Simulation summary

When a Se dopant on a Sb site (Se_{Sb}) (next to 2 Al and 2 Ga) in GaAl₂Sb₃ (Imm2) (1 out of 15) is calculated with PBE+D3(BJ), the theoretical max. energy gap near E_F is 0.742 eV and the theoretical E_gap (HOMO-LUMO) is 0.000 eV.

When Cd substituting for Zn in Ba2ZnSb2 (C2/c) (1 in 6) is calculated with HSE06@PBE, the theoretical max. energy gap near E_F is 0.708 eV and the theoretical E_gap (HOMO-LUMO) is 0.708 eV.

When α-LiAlO₂ is calculated with HSE06@PBE, the theoretical max. energy gap near E_F is 8.011 eV and the theoretical E_gap (HOMO-LUMO) is 8.011 eV.

We ran PBE on B3As2Sb (P3m1) and found that its theoretical max. energy gap near E_F is 0.754 eV and its theoretical E_gap (HOMO-LUMO) is 0.754 eV.

When a Nb dopant on a Hf site (Nb_{Hf}) in t-HfO₂ (doped at 1 in 8, biaxially strained by -2% in the (001) plane) is calculated with PBE, the theoretical max. energy gap near E_F is 3.381 eV and the theoretical E_gap (HOMO-LUMO) is 0.000 eV. As measured, undoped HfO2 (monoclinic, P21/c) has a band gap of 5.7 eV.

When LiAg₂Br₃ (P2/m) is calculated with HSE03, the theoretical max. energy gap near E_F is 2.022 eV and the theoretical E_gap (HOMO-LUMO) is 2.022 eV.

When Bi substituting for Se in a sheet of SiSSe (1 in 12) is calculated with LDA, the theoretical max. energy gap near E_F is 0.478 eV and the theoretical E_gap (HOMO-LUMO) is 0.000 eV.

When S substituting for Br in a sheet of Ge2PBr (1 in 8) is calculated with PBE, the theoretical max. energy gap near E_F is 0.929 eV and the theoretical E_gap (HOMO-LUMO) is 0.000 eV.

When ZrO₂ (Ccce) ((110) biaxial strain, ε_∥ = +1.5%) is calculated with HSE06, the theoretical max. energy gap near E_F is 5.613 eV and the theoretical E_gap (HOMO-LUMO) is 5.613 eV. Experiment gives unstrained ZrO2 (phase not stated) a band gap of 5.8 eV.

When Se substituting for P (site 2 of 4) in Al6P4AsSb (Cm) (1 in 12) is calculated with PBE, the theoretical max. energy gap near E_F is 1.040 eV and the theoretical E_gap (HOMO-LUMO) is 0.000 eV.

When a Ge dopant on a B site (Ge_{B}) in α-Li₃BN₂ (1 out of 4) is calculated with HSEsol, the theoretical max. energy gap near E_F is 1.141 eV and the theoretical E_gap (HOMO-LUMO) is 0.000 eV.

When a Ga dopant on a Si site (Ga_{Si}) (next to 2 Ge and 2 Si) in Ge₇Si₅ (C2) (6.67% Ga-doped) is calculated with PBEsol (remark: doubtful: the k-points may have missed a band edge, or a crossing of bands), the theoretical max. energy gap near E_F is 0.388 eV.

When S substituting for Cl (site 1 of 2) in α-MoCl3 (C2/m) (1 in 24) is calculated with LDA (remark: doubtful), the theoretical max. energy gap near E_F is 0.423 eV.

When a P dopant on a Si site (P_{Si}) (next to 3 Si and 1 Sn) in ordered Sn₀.₂₅Si₀.₇₅ (R3m) (+3% equibiaxial strain in (0001) ∥ cubic {111}, replacing 1 in every 21) is calculated with PBE0, the theoretical max. energy gap near E_F is 0.426 eV and the theoretical E_gap (HOMO-LUMO) is 0.000 eV.

When a S dopant on an I site (S_{I}) (site 2 of 2) in β-BiI (C2/m) (1 out of 12) is calculated with r²SCAN+D3(BJ), the theoretical max. energy gap near E_F is 0.657 eV and the theoretical E_gap (HOMO-LUMO) is 0.000 eV. In the lab, BiI (C2/m) shows a band gap of 0.12 eV (at 316 K, by angle-resolved photoemission, on a single crystal).

When B substituting for Ge in β-Ge3N4 (P63/m) (1 in 12) is calculated with PBE (remark: doubtful: the moment doesn't fit the electron count, so bands are partly filled on this k-mesh), the theoretical max. energy gap near E_F is 1.966 eV and the theoretical E_gap (HOMO-LUMO) is 0.000 eV.

When a neutral Bi vacancy in demicheleite-(Cl) (BiSCl) (Pnma) (24-atom cell) is calculated with TASK (remark: doubtful), the theoretical max. energy gap near E_F is 0.875 eV. Experiment gives undoped BiSCl (SbSI type, Pnma) a band gap of 1.89 eV.

We ran revPBE on a Se dopant on a S site (Se_{S}) (site 2 of 5) in a sheet of ordered Hf₀.₄Zr₀.₆S₂ (1 out of 20) and found that its theoretical max. energy gap near E_F is 1.209 eV and its theoretical E_gap (HOMO-LUMO) is 1.209 eV.

We ran PBE0@PBE on a neutral Al-on-P antisite (site 1 of 3) in Al4P3As (Pm) (32-atom cell) (remark: doubtful) and found that its theoretical max. energy gap near E_F is 1.162 eV.

When a neutral vacancy on the Sn sublattice (V_{Sn}) in rutile SnO₂ (P4₂/mnm) (24 atoms per supercell) is calculated with HSE06 (remark: doubtful), the theoretical max. energy gap near E_F is 0.908 eV. Measurements on undoped SnO2 (P42/mnm) find a band gap of 3.62 eV (300 K).

We ran r²SCAN on a neutral Cd-on-Zn antisite defect (Cd_{Zn}) (site 1 of 2) in Mg₃CdZn₂O₆ (P3m1) (36 atoms per supercell) and found that its theoretical max. energy gap near E_F is 1.263 eV and its theoretical E_gap (HOMO-LUMO) is 1.263 eV.

We ran PBEsol on Li₈SnO₆ (R3̄) and found that its theoretical max. energy gap near E_F is 4.065 eV and its theoretical E_gap (HOMO-LUMO) is 4.065 eV.

We ran HSE06@PBE on cubic AlN (F4̄3m) and found that its theoretical max. energy gap near E_F is 4.586 eV and its theoretical E_gap (HOMO-LUMO) is 4.586 eV. Measurements on AlN (F-43m) find a band gap of 5.34 eV (zincblende).

We ran PBEsol on a Bi dopant on a Zn site (Bi_{Zn}) (site 2 of 4) in ordered Mg₀.₂Zn₀.₈S₀.₂Se₀.₈ (R3m) (1 out of 12) and found that its theoretical max. energy gap near E_F is 1.299 eV and its theoretical E_gap (HOMO-LUMO) is 0.049 eV.